crystal  symmetry  case  experiment  theory  remark  result
PbSn3O4  Pmm2  sheet, 2 layers  -  HSE06@PBE  -  computed smallest valence-to-conduction band gap at the same k-point 2.547 eV
stishovite (SiO₂)  P4₂/mnm, no. 136  v_Si[0] defect, 24-atom simulation cell  undoped SiO2 (P42/mnm): optical gap = 8.75 eV (single crystal, 290 K, optical absorption threshold)  revPBE+D3(BJ)  doubtful: the moment doesn't fit the electron count, so bands are partly filled on this k-mesh  computed maximum bandgap in the neighbourhood of the Fermi energy 5.351 eV; computed E_gap (HOMO-LUMO) 0.000 eV
NaRb₆Cs₅O₁₂  Pmm2, no. 25  -  -  DFT-r2SCAN  -  heat of formation -1.14 eV per atom
TiSnS4  C2/m  sheet, 1 layer  -  PBE+D3(BJ)  -  energy of cleavage 0.39 J/m2
B2 TiCo(110) surface  Pm3̄m, no. 221  d_slab = 8.4 Å  -  DFT-PBE  -  spin polarisation of the electronic states near the Fermi level 23.83 %
rock-salt PbSe  Fm-3m  (001) surface, 12.4 Å film  bulk PbSe (Fm-3m): band gap = 0.28 eV (direct)  revPBE  -  computed electronic band gap 1.12 eV
rock-salt BaSe  Fm-3m  (001) surface, 13.1 Å film  bulk BaSe (Fm-3m): band gap = 3.58 eV  HSE06+D3(BJ)  -  computed electronic band gap 2.70 eV
AlGa₂InSb₄  Ima2, no. 46  -  -  DFT (LDA)  -  mean In–neighbor distance (4 nearest neighbors) 2.760 Å
MoSTe  Cm, no. 8  two-dimensional crystal, 3-layer slab  -  DFT (LDA)  doubtful  ionization potential (IP) 5.07 eV
ordered InP₀.₅Sb₀.₅(112̄0) surface  R3̄m, no. 166  d_slab = 4.0 Å  -  PBE+D4  -  E_vac − E_F 4.73 eV
Cd2SSe  P3m1  (11-20) surface, 8.4 Å film  -  DFT-PBEsol  -  EA 4.26 eV
TaVH  Cm  (010) surface, 4.8 Å film  -  WC  -  density of states within about 0.2 eV of the Fermi energy 0.987 states/eV per atom
RuSrO₃  I4/mcm, no. 140  -  RuSrO3 (Pnma): ordered moment = 1.4 μB (for Ru, neutron powder diffraction)  DFT-PBE  -  density of states within about 0.4 eV of the Fermi energy 0.523 states/eV per atom; spin polarisation of the electronic states near the Fermi level -22.56 %; maximum local spin moment 1.206 μB
MoSeTe  Cm, no. 8  -  -  vdW-DF-C09  -  electron effective mass 0.59 m_0
Al₄NiCoRu₂  R3̄m, no. 166  Co_Ru[0] defect, 32-atom simulation cell  -  DFT-PBE  -  average outward breathing displacement of the defect's nearest neighbours -0.029 Å; maximum displacement of a host atom from its unrelaxed position 0.036 Å
TiHf₂C₃(110) surface  I4/mmm, no. 139  d_slab = 6.8 Å  -  DFT-r2SCAN  -  average nearest-neighbour interatomic distance 2.196 Å; slab thickness d between the centres of the outermost atoms 4.570 Å; smallest interatomic separation 2.089 Å
PdBi₂  I4/mmm, no. 139  two-dimensional crystal, layer count 1  -  PBE+D3(BJ)  -  density of states within about 0.2 eV of the Fermi energy 0.400 states/eV per atom
ordered ZnS₀.₅Se₀.₅(112̄0) surface  R3m, no. 160  d_slab = 7.9 Å  -  HSE06@PBE  -  computed electronic band gap 3.12 eV
rock-salt ZrN(001) surface  -  d_slab = 13.7 Å  -  SevenNet-0 (machine-learned potential)  -  surface energy γ 1.06 J/m2
HfMoCN  P3  -  -  revTPSS  -  density of states within about 0.4 eV of the Fermi energy 0.305 states/eV per atom
hcp Sc  P63/mmc  (0001) surface, 10.3 Å film  Sc (P63/mmc): work function = 3.5 eV  DFT (LDA)  -  E_vac − E_F 3.60 eV
Ti4AgCu  P4/mmm  (110) surface, 8.2 Å film  -  DFT-PBEsol  -  E_vac − E_F 3.97 eV
Mo₂WSi₆(001) surface  C222, no. 21  d_slab = 13.2 Å  -  DFT-r2SCAN  doubtful: it includes the strain energy of another functional's geometry  surface energy γ 2.05 J/m2
SiC  Amm2, no. 38  ε_biaxial = +3%, strain plane (001) in the ordered-cell basis  -  DFT-PBEsol  -  unit cell dimension a 3.180 Å; length of lattice vector b 6.475 Å; unit-cell parameter c 8.802 Å